DFT results

tetragonal Al2AsPO8 (I-4) / MACE-MPA-0+D3(BJ) (machine-learned potential) / volume 15.9 Å³/atom
orthorhombic InAl2P2As (Imm2), (010) facet, 12.0 Å thick / DFT (PBEsol) / ionization energy 5.23 eV
body-centered cubic Mo, (110) facet, 6.6 Å thick / optB88-vdW / E_vac − E_F 4.94 eV [experimental value: work function 4.95 eV ((110) face)]
monoclinic ordered Ge0.5Si0.5O2 (P2_1/c), (001) facet, 9.4 Å thick / HSE06@PBE / computed minimum direct band gap 4.434 eV
SnGeSiN4 (P21/m), B substituting for Ge, 25% B / DFT (PBE) / computed widest band gap in the vicinity of the Fermi level 1.447 eV / computed gap between the highest occupied and lowest unoccupied levels 0.000 eV
tetragonal CrTi3ZrN5 (I4mm), (110) facet, 4.3 Å thick / DFT (PBEsol) / E_vac − E_F 2.73 eV
HgS (P63mc), (10-10) surface, 7.4 Å film / r²SCAN+D3(BJ) / ionization energy 5.78 eV [experimental value: HgS (phase not stated): ionisation energy 5.9 eV (photoelectric threshold)]
orthorhombic MgCd2SSe2 (Imm2), S-site As, ε_biaxial = -1.2%, strain plane (001) in the ordered-cell basis, doping level 1/5 / DFT-LDA (remark: doubtful) / net μ_spin per cell 0.491 μ_B / largest on-site spin moment 0.179 μ_B
face-centered cubic Ru / PBEsol+D3(BJ)-ATM / Voigt-Reuss-Hill Poisson ratio ν_VRH 0.250 / v_L (polycrystal) 7.118 km s⁻¹ / speed of sound (shear waves, polycrystal) 4.107 km s⁻¹ / θ_D from elastic constants 574.9 K [experimental value: Ru (A3, P63/mmc): Debye temperature 580 K; Ru (P63/mmc): longitudinal speed of sound 6728 m/s (polycrystal, 293 K); Ru (hcp, P63/mmc): Poisson's ratio 0.25 (298 K, annealed), transverse speed of sound 3740 m/s]
tetragonal FeCoNi (I4mm) / DFT (PBEsol) / magnetic moment 1.58 μ_B/atom [experimental value: Fe0.3333Co0.3333Ni0.3333 (alloy, Fm-3m): saturation moment per atom 1.7 μB (5 K, SQUID magnetometry)]
tetragonal SnO2 (I4/m), (100) facet, 16.0 Å thick / DFT (PBEsol) / EA 6.38 eV [experimental value: SnO2 (rutile, P42/mnm): electron affinity 4.5 eV (approximate, from conduction band minimum versus vacuum)]
wurtzite ZnO (P63mc), (10-10) surface, 11.4 Å film / DFT (PBEsol) / E_surf 1.25 J m⁻²
Bi2SSeTe (R3m) / PBE+D3(BJ) / ΔE_f -0.39 eV atom⁻¹
trigonal ordered TiSnS3.5Se0.5 (P3m1), Sn-site Ta (site 2 of 2), on 1 of 6 sublattice sites / PBE+D3(BJ) / energy of substitution -1.42 eV
Ga8Se7S (P1), neutral Ga vacancy (site 1 of 8), 32-atom cell / PBE+D3(BJ) / average nearest-neighbor outward relaxation at the defect site -0.297 Å / largest host-atom relaxation distance 1.335 Å
monoclinic Hf5ZrN6 (C2/m) / PET-OMAD-S (machine-learned potential) / ΔE_f -1.95 eV atom⁻¹
CdCl2-type CoCl2 (R-3m), sheet, 3 layers / rVV10 / magnetic moment 1.00 μ_B/atom
tetragonal ordered AgIn0.5Ga0.5Se2 (I-4) / PET-OMat-S+D3(BJ) (machine-learned potential) / volume 26.2 Å³/atom
Ba3In2O6 (I4/mmm), (101) surface, 8.2 Å film / DFT (PBEsol) / EA 3.49 eV
rhombohedral Sc2Se2Te (R-3m), atomically thin sheet, thickness 1 layer / rev-vdW-DF2 / ionization energy 5.82 eV
monoclinic MoSeTe (Pm) / DFT (PBE) (remark: doubtful: it includes the strain energy of another functional's geometry) / ΔE_f -0.38 eV atom⁻¹
Pt2Mo-type VNi2, (001) facet, 11.3 Å thick / r2SCAN meta-GGA / E_vac − E_F 4.94 eV
W4Te3SSe4 (Pm) / r²SCAN+rVV10 / mean separation ⟨d⟩ between sulfur and its 3 closest neighbors 2.414 Å / mean separation ⟨d⟩ between tellurium and its 3 closest neighbors 2.723 Å
tetragonal HfAgGe (I4/mmm) / PBE+rVV10L / density of states N(E) averaged over approximately E_F ± 0.4 eV 0.276 states/eV per atom
InGaSe2 (P3m1), sheet, 1 layer / PBE+D3 (remark: doubtful) / EA 4.67 eV
scheelite-type NaO4I (I41/a), (001) surface, 8.5 Å film / DFT-LDA / ionization energy 8.51 eV
TaVO5 (P21/m) / PBE+D3(BJ) / mean interlayer distance 6.998 Å
SnSiGe2 (R3m), neutral Sn-on-Si antisite (site 2 of 2), 32-atom cell, from the pure elements / DFT (PBE) (remark: doubtful: it includes the strain energy of another functional's geometry) / formation energy 0.15 eV
rhombohedral ordered Ge0.5Sn0.5C (R3m), (11-20) facet, 3.4 Å thick / DFT (PBE) / E_vac − E_F 4.12 eV
trigonal ordered W0.5Mo0.5S0.5Se1.5 (P3m1), Se-site As (site 2 of 3), on 1 of 12 sublattice sites / PBE+D3(BJ) / computed widest band gap in the vicinity of the Fermi level 0.572 eV / computed gap between the highest occupied and lowest unoccupied levels 0.000 eV
trigonal GaAl2As3 (P3m1), neutral vacancy on the Al sublattice (site 2 of 2), 24-atom supercell, elemental reference states / rSCAN (remark: doubtful: it includes the strain energy of another functional's geometry) / formation energy 4.22 eV
orthorhombic ordered Zr1.5Ti0.5N (Amm2) / DFT (PBE) (remark: without LO-TO splitting) / top zone-centre optical mode 541 cm⁻¹